First-principles data

[r²SCAN0] tetragonal pentatantalum trisilicide: unit cell dimension a = 6.496 Å, cell length c = 11.842 Å; vs observed: a = 9.88 Å (T1, tetragonal)
[r²SCAN-L] demicheleite-(Cl) (bismuth sulfochloride): unit cell dimension a = 7.793 Å, unit-cell parameter b = 4.003 Å, cell length c = 10.400 Å; vs observed: a = 7.75, b = 3.994, c = 9.976 Å (powder X-ray diffraction, on the paper's own axes)